Computed values

Calculations on CrO3Y (Pnma) (strained +3.6% in shear between [100] and [001]) with DFT-PBE (remark: not the ground state) yield a net moment of 0.60 μB/atom.
Calculations on TiVC2 (R-3m) with DFT-PBEsol yield a density of states within about 0.2 eV of the Fermi level of 0.414 states/eV per atom and a mean Fermi velocity of 4.122 10⁵ m/s.
With DFT-PBEsol, we obtain for Ba2InNbO6 (P4/mmm) (+3% isotropic strain within the (001) plane) (remark: doubtful: the gap is so narrow that the bands may be inverted) a hole mass (harmonic mean over directions) of 0.684 m_e.
With MACE-MPA-0 (machine-learned potential), we obtain for KHg (P-1) (+1.5% biaxial strain in the (001) plane) an energy relative to the unstrained cell of 0.799 meV/atom and a mean in-plane stress, positive in tension of 0.209 GPa.
With PBE+D3(BJ), we obtain for HfSSe (P2/m) (uniaxially strained by -1% along [001]) a volume of 22.8 Å³/atom.
With DFT (LDA), we obtain for EuP12Ru4 (Im-3) a net moment of 0.39 μB/atom. Measurements on it find a saturation moment per atom of 0.253 μB (filled skutterudite, 5 K, at 5 T, only about 60% of Eu orders, impurity phases suspected).
Calculations on AlAsInP (P3m1) (-1.6% isotropic strain within the (0001) plane) with PET-OMAD-S (machine-learned potential) yield an energy relative to the unstrained cell of 5.466 meV/atom and a mean in-plane stress, positive in tension of -2.280 GPa.
With DFT (LDA), we obtain for cubic InP (F-43m) a volume of 24.7 Å³/atom. Experiment gives InP (F-43m) a volume of 25.27 Å³/atom (diffraction).
Calculations on GeSi9 (Imm2) (+4.5% shear strain between [100] and [001]) with HSE06@PBE yield a calculated band gap of 0.81 eV.
Calculations on AgTh2 (I4/mcm) (constrained to the Th2Cu lattice) with DFT-PBEsol yield a density of states within about 0.2 eV of the Fermi level of 1.071 states/eV per atom.
With DFT-PBEsol, we obtain for NiO (P42/mmc) a volume of 9.6 Å³/atom. In the lab, NiO (Fm-3m) shows a volume of 9.12 Å³/atom (diffraction).
Calculations on Pd2CoNi (P-6m2) with EAM (force field) yield a volume of 13.2 Å³/atom.
With SCAN, we obtain for Si4VW (C2/m) a density of states within about 0.2 eV of the Fermi level of 0.319 states/eV per atom.
With DFT-PBE, we obtain for Hf2N2S (P-3m1) an energy relative to the P63/mmc structure of 15.69 meV/atom.
With DFT-PBEsol, we obtain for Sr2GaVO6 (Fm-3m) a calculated smallest direct gap of 1.529 eV.
Calculations on AsIn2P (P-4m2) with PBE0 yield a calculated band gap of 1.60 eV.
With BLYP, we obtain for 2H-GeSi (under uniaxial strain of +2.4% in the [11-20] direction, other dimensions fixed) a lowest optical phonon at the zone centre (negative if imaginary) of 75.13 cm⁻¹.
With DFT-PBE, we obtain for Be3O4Zn (Amm2) (uniaxially strained by +1.5% along [010]) a lowest optical phonon at the zone centre (negative if imaginary) of 115.6 cm⁻¹.
With PET-OMat-S+D3(BJ) (machine-learned potential), we obtain for In2SeS (P63mc) an energy of formation of -0.54 eV/atom.
With DFT-PBE, we obtain for rock salt BaSe (Fm-3m) (+2.4% isotropic strain within the (001) plane) a density of 4.651 g/cm³, a mean distance to the nearest neighbour of 3.310 Å, a shortest distance from Se to its first shell of neighbours of 3.310 Å, a longest distance from Se to its first shell of neighbours of 3.416 Å and a strain normal to the (001) plane of -0.766 %. In experiments on unstrained BaSe (B1, Fm-3m), the density is 5.02 g/cm³.
With DFT-PBE, we obtain for TmVNi3B (P6/mmm) a lattice constant a of 5.003 Å and a lattice constant c of 7.034 Å.
With DFT (LDA), we obtain for MgO2 (Pa-3) a calculated smallest direct gap of 4.125 eV. In experiments on MgO2 (Pa-3), the optical gap is 4.41 eV (nanostructure, UV-Vis absorption).
Calculations on a sheet of Ga2Te2ClI with rSCAN (remark: doubtful) yield an electron affinity of 4.31 eV.
With DFT-PBE, we obtain for beta′-CuZn a volume of 12.9 Å³/atom. As measured, it has a volume of 12.77 Å³/atom (diffraction).